HSEsol gives wulfenite (PbMoO4) a bulk elastic modulus of 78 GPa. In experiments on it, the bulk modulus is 67 GPa (scheelite, high-pressure powder x-ray diffraction).
revTPSS gives YBCO-124 (Ba2YCu4O8) a bulk elastic modulus of 125 GPa. In experiments on it, the bulk modulus is 112 GPa (powder, X-ray diffraction).